Simulation summary

B<sub>3</sub>Cr<sub>5</sub> (I4/mcm)
functional: r2SCAN0
formation energy: 0.32 eV/atom
measured: formation enthalpy = -248.9 kJ/mol (tetragonal, 298 K)

AlB2-type B<sub>2</sub>Nb (P6/mmm)
functional: rVV10
formation energy: -0.65 eV/atom
measured: formation enthalpy = -198 kJ/mol (298 K, calorimetry)

RbC8 (Fddd)
functional: B3LYP
formation energy: -0.02 eV/atom
measured: formation enthalpy = -47.8 kJ/mol

Ca4LaO(BO3)3 (Cm)
functional: MS2
formation energy: -3.04 eV/atom

perovskite F<sub>3</sub>MnNa
functional: OFR2
formation energy: -2.52 eV/atom

hexagonal Br<sub>3</sub>La
functional: LAK
formation energy: -2.27 eV/atom
measured: formation enthalpy = -907.3 kJ/mol (powder, 298.15 K, solution calorimetry in HCl)

AlO(OH) (Pmn21)
functional: r2SCANh
formation energy: -2.49 eV/atom
measured: AlO(OH) (boehmite, Cmcm): formation enthalpy = -990.4 kJ/mol (298.15 K)

calcite-type FeBO3 (R-3c)
functional: revTPSS
formation energy: -1.79 eV/atom